Calculated properties

EuTa4N5 (P63/mmc) by r²SCAN => bulk modulus K 293 GPa
NaPrSnO4 (Pmc21) by HSE (remark: 4f levels left out) => computed electronic band gap 4.12 eV
K2Pt3Se4 (Fmmm) by r²SCAN+rVV10 => calculated density 7.13 g/cm^3, formation energy with respect to competing phases 40 meV atom⁻¹, cohesive energy Ec 4.18 eV/atom
FeF2 (iron difluoride) (P-31m) by r²SCAN+U+rVV10 => maximum on-site magnetic moment 3.48 μB, volume magnetization μ0M 0.44 T, energetic preference for ferromagnetism over the lowest-lying alternative ordering -22 meV per magnetic atom [lab value: FeF2 (amorphous): saturation moment per atom 1.3 μB (film, approximate; saturated at high field, below 21 K, magnetization); FeF2 (rutile, P42/mnm): ordered moment 4.05 μB (powder, for Fe, neutron diffraction)]
CuCrP2Se6 (CCPSe) (R3) by GGA-PBE => computed Eg^dir 1.07 eV
HgSi2O4Cl2 (P-1) by HSE => computed electronic band gap 4.24 eV
Cu2Mn3F10 (P1) by r²SCAN+U => maximum on-site magnetic moment 4.19 μB, volume magnetization μ0M 0.82 T, energetic preference for ferromagnetism over the lowest-lying alternative ordering -46 meV per magnetic atom
Rb2PdClF3 (P1) by r²SCAN => calculated density 3.71 g/cm^3, formation energy with respect to competing phases 31 meV atom⁻¹, cohesive energy Ec 3.52 eV/atom
K3Cu2AgP2 (C2/m) by HSE => computed electronic band gap 1.94 eV
fluorite-type PtSn2 by r²SCAN => shear modulus 28 GPa, Young's modulus E 78 GPa
Hf3Re3B2As (P-6) by r²SCAN => average volume per atom 14.3 Å³/atom
Au2Sc3F15 (P-1) by r²SCAN+rVV10 => average volume per atom 17.6 Å³/atom
TaW2GeC (Cmcm) by r²SCAN => calculated density 15.26 g/cm^3, formation energy with respect to competing phases 232 meV atom⁻¹, cohesive energy Ec 7.12 eV/atom, density of states at the Fermi level 0.55 per eV per atom
Li3Cr2TcO6 (C2/m) by r²SCAN+rVV10 => calculated density 5.00 g/cm^3, cohesive energy Ec 5.19 eV/atom
BaTbAgS3 (C2/m) by r²SCAN => calculated density 5.56 g/cm^3, formation energy with respect to competing phases 15 meV atom⁻¹
LiBO2 (Cmc21) by r²SCAN => ion-clamped dielectric constant (r²SCAN) 2.43
Mn4FePd3 (I4/mmm) by r²SCAN => average volume per atom 14.3 Å³/atom
pyrochlore sodium metaantimonate, metal: Na by r²SCAN => cathodic limit vs. Na 1.64 V, Na capacity of the first reduction step 124 mAh/g, upper limit of the electrochemical stability window vs. Na 3.81 V, Na capacity of the first oxidation step 111 mAh/g
La3Ta2N6 (I4/mmm) by r²SCAN => bulk modulus K 172 GPa
MnPt2 (Pnma) by r²SCAN => total magnetic moment per atom 0.00 μ_B/atom
MnV4O5 (C2/m) by r²SCAN => formation enthalpy -2.16 eV/atom
BaCu2(BO3)2 (I4/mcm) by r²SCAN => average volume per atom 13.7 Å³/atom
Yb2VO4 (P4_2/ncm) by r²SCAN+U => average volume per atom 12.2 Å³/atom
AlP (aluminum monophosphide) (P6_3), no spin by r²SCAN => formation enthalpy -0.63 eV/atom [lab value: AlP (F-43m): formation enthalpy -166.5 kJ/mol (single crystal, 298 K)]
MgNbS2Cl (P3m1) by r²SCAN+rVV10 => average volume per atom 18.7 Å³/atom
ReBe16B6 (Fd-3m) by GGA-PBEsol => formation enthalpy 0.20 eV/atom
Tl2HfCl6 (thallium hexachlorohafnate) (I4/m) by GGA-PBE => average volume per atom 31.1 Å³/atom
CsPdAuCl6 (F-43m) by r²SCAN+rVV10 => total magnetic moment per atom 0.00 μ_B/atom
MoCoB (Pnma) by GGA-PBE => shear modulus 180 GPa, Young's modulus E 452 GPa
Rb3AlO3 (C2/m) by r²SCAN => ion-clamped dielectric constant (r²SCAN) 2.77
La2Y4O9 (C2/m) by GGA-PBE => average volume per atom 15.1 Å³/atom
YFeGe2 (Cmcm) by r²SCAN => calculated density 6.59 g/cm^3, formation energy with respect to competing phases 75 meV atom⁻¹, cohesive energy Ec 4.62 eV/atom, density of states at the Fermi level 0.37 per eV per atom